Simulation summary

When monoclinic KYCrCl6 [C2/c, monoclinic] is calculated with r²SCAN+U+rVV10 shifted to the HSE06 gap, the long-wavelength index of refraction is 1.66, the optical dielectric constant is 2.74, the real part of the complex refractive index at 589 nm is 1.68, the long-wavelength birefringence is 0.039, the optical birefringence at 589 nm is 0.042 and the Abbe coefficient is 45.
We ran r²SCAN+U shifted to the HSE06 gap on monoclinic Ag3NiF6 [P21/c, monoclinic] and found that its long-wavelength index of refraction is 2.11, its optical dielectric constant is 4.46, its real part of the complex refractive index at 589 nm is 2.00, its long-wavelength birefringence is 0.452, its optical birefringence at 589 nm is 0.852 and its direct absorption onset at α = 1 μm⁻¹ is 1.69 eV.
We ran r²SCAN shifted to the HSE06 gap on tarbuttite (zinc hydroxide phosphate) and found that its long-wavelength index of refraction is 1.67, its optical dielectric constant is 2.78, its real part of the complex refractive index at 589 nm is 1.68, its long-wavelength birefringence is 0.030, its optical birefringence at 589 nm is 0.031 and its Abbe coefficient is 67. Experimentally, it has a refractive index of 1.66 (at 589 nm, least principal value).
We ran r²SCAN+rVV10 shifted to the HSE06 gap on orthorhombic TaI2Br2 [Immm, orthorhombic] and found that its long-wavelength index of refraction is 2.47, its optical dielectric constant is 6.12, its real part of the complex refractive index at 589 nm is 2.78, its long-wavelength birefringence is 0.207, its optical birefringence at 589 nm is 0.303 and its direct absorption onset at α = 1 μm⁻¹ is 2.41 eV.
We ran r²SCAN+rVV10 shifted to the HSE06 gap on triclinic C8H9BrN2O4 [P-1, triclinic] and found that its long-wavelength index of refraction is 1.72, its optical dielectric constant is 2.96, its real part of the complex refractive index at 589 nm is 1.75, its long-wavelength birefringence is 0.181, its optical birefringence at 589 nm is 0.202 and its Abbe coefficient is 27.
When orthorhombic bismuth orthotantalate [Pnc2, orthorhombic] is calculated with r²SCAN shifted to the HSE06 gap, the long-wavelength index of refraction is 2.27, the optical dielectric constant is 5.15, the real part of the complex refractive index at 589 nm is 2.34, the long-wavelength birefringence is 0.207, the optical birefringence at 589 nm is 0.237 and the Abbe coefficient is 24.
We ran r²SCAN+rVV10 shifted to the HSE06 gap on C14H11LiO4 [P-1] and found that its long-wavelength index of refraction is 1.76, its optical dielectric constant is 3.09, its real part of the complex refractive index at 589 nm is 1.81, its long-wavelength birefringence is 0.433, its optical birefringence at 589 nm is 0.490 and its Abbe coefficient is 21.
When rhombohedral ordered Na0.5Li0.5NiF3 [R3, rhombohedral] is calculated with r²SCAN+U shifted to the HSE06 gap, the long-wavelength index of refraction is 1.48, the optical dielectric constant is 2.20, the real part of the complex refractive index at 589 nm is 1.49, the long-wavelength birefringence is 0.001, the optical birefringence at 589 nm is 0.001 and the Abbe coefficient is 68.
We ran r²SCAN shifted to the HSE06 gap on tetragonal calcium zirconium oxide [P4/mbm, tetragonal] and found that its long-wavelength index of refraction is 1.99, its optical dielectric constant is 3.94, its real part of the complex refractive index at 589 nm is 2.02, its long-wavelength birefringence is 0.017, its optical birefringence at 589 nm is 0.016 and its Abbe coefficient is 37. Measurements on CaZrO3 (orthorhombic perovskite, Pnma) find a refractive index of 2.05 (at 589 nm, least principal value).
When tetragonal Na2BaSnO4 [I-42m, tetragonal] is calculated with r²SCAN shifted to the HSE06 gap, the long-wavelength index of refraction is 1.78, the optical dielectric constant is 3.17, the real part of the complex refractive index at 589 nm is 1.82, the long-wavelength birefringence is 0.011, the optical birefringence at 589 nm is 0.014 and the Abbe coefficient is 29.
When monoclinic (H3O)ClO4 [P21/c, monoclinic] is calculated with r²SCAN+rVV10 shifted to the HSE06 gap, the long-wavelength index of refraction is 1.57, the optical dielectric constant is 2.47, the real part of the complex refractive index at 589 nm is 1.58, the long-wavelength birefringence is 0.037, the optical birefringence at 589 nm is 0.038 and the Abbe coefficient is 80.
When tetragonal CsKCaH4 [I4mm, tetragonal] is calculated with r²SCAN shifted to the HSE06 gap, the long-wavelength index of refraction is 1.67, the optical dielectric constant is 2.80, the real part of the complex refractive index at 589 nm is 1.72, the long-wavelength birefringence is 0.002, the optical birefringence at 589 nm is 0.003 and the Abbe coefficient is 20.